Experiment gives O4V2Zn (I41/amd) an ordered moment of 0.65 μB (for V, 1.8 K, neutron powder diffraction). Within vdW-DF2, O₄V₂Zn (No. 141) (remark: not the ground state) is found to have an average DOS within approximately ±0.4 eV of the Fermi level of 0.629 states/eV per atom, a DOS spin polarization near EF of 69.29 % and a maximum site-projected spin moment of 1.705 μ_B. N₅Ti₂Zr₃ (No. 12) was studied in r2SCAN+SOC, where its average DOS within approximately ±0.4 eV of the Fermi level equals 0.373 states/eV per atom. Within OFR2, Hf3S2SeTe3 (Cm) is found to have an average DOS within approximately ±0.4 eV of the Fermi level of 0.160 states/eV per atom. Within r2SCAN+rVV10, the Al_Pd defect in GeNiPd (No. 129) (1 in 8) is found to have an average DOS within approximately ±0.4 eV of the Fermi level of 0.373 states/eV per atom. Se₂Ta (No. 64) was studied in LDA, where its average DOS within approximately ±0.4 eV of the Fermi level equals 0.693 states/eV per atom. The neutral Nᵢ defect in cubic Laves phase CaRh₂ (24-atom cell) was studied in PBEsol, where its average DOS within approximately ±0.4 eV of the Fermi level equals 0.907 states/eV per atom. The neutral V_Ag defect in AgF₄Mg (No. 14) (24-atom cell) was studied in r2SCAN-L, where its average DOS within approximately ±0.4 eV of the Fermi level equals 0.374 states/eV per atom. Within LDA, BRu (No. 187) is found to have an average DOS within approximately ±0.4 eV of the Fermi level of 0.307 states/eV per atom.